We ran RPBE on tetragonal Zn2CoMo in P4/mmm (sheared by +6.75% between the [001] and [110] axes) and found that its DOS within ~0.2 eV of E_F is 1.019 states/eV per atom, its Fermi-surface average of v_F is 2.630 10⁵ m/s, its spin polarization P close to the Fermi level is -50.58 % and its largest on-site spin moment is 1.523 Bohr magnetons.
We ran PBE on monoclinic GeHf2N4 in P21/m (remark: doubtful) and found that its harmonic mean of the directional hole effective masses is 1.351 m₀.
When W3GeSi5 in Cm (+3% uniaxial strain along [010], other dimensions held) is calculated with r2SCAN, the mean nearest-neighbor separation is 2.587 Å, the shortest W–neighbor distance in the first coordination shell is 2.592 Å and the maximum distance from W to its first-shell neighbors is 2.703 Å.
We ran PBEsol on monoclinic Ge9Si2C5 in Pm (at 4 GPa) and found that its relative volume change is -5.655 %.
We ran PBE on rhombohedral TiAl2SrO6 in R32 (remark: without LO-TO splitting) and found that its highest Γ-point phonon frequency is 794 cm-1.
We ran PET-MAD-S 1.6 (machine-learned potential) on tetragonal GeBiGaSe4 in I-4m2 and found that its lowest q = 0 optical phonon frequency ν_opt (minus sign if imaginary) is -143.7 cm-1.
We ran WC on rhombohedral BiFeO3 in R3c (at 6 GPa) and found that its largest on-site spin moment is 3.583 Bohr magnetons. Experiment gives BiFeO3 (perovskite, R3c) at ambient pressure an ordered moment of 3.7 μB (for Fe, neutron diffraction).
We ran PBE on rhombohedral YGdO2 in R3m and found that its cell parameter a is 3.776 Å, its c lattice constant is 18.49 Å, its density ρ is 6.069 g/cm³, its mean nearest-neighbor separation is 2.286 Å, its shortest Gd–neighbor distance in the first coordination shell is 2.340 Å and its maximum distance from Gd to its first-shell neighbors is 2.411 Å.
We ran PBE on Sn3SSe2 in P-3m1 (at 4.5 GPa) and found that its volume is 24.8 Å^3/atom.
We ran r2SCAN on monoclinic ZrGe2SiSe8 in C2/m and found that its DOS within ~0.4 eV of E_F is 0.246 states/eV per atom.
When rock-salt SnSe in Fm-3m is calculated with r2SCAN+rVV10 (remark: doubtful), the relative total energy (Pnma phase taken as zero) is 27.94 meV/atom.
When tetragonal Zr3Si in P42/n is calculated with r2SCAN, the cell parameter a is 11.03 Å, the c lattice constant is 5.444 Å, the density ρ is 6.058 g/cm³ and the mean nearest-neighbor separation is 2.769 Å. Experimentally, it has a = 11.01, c = 5.45 Å.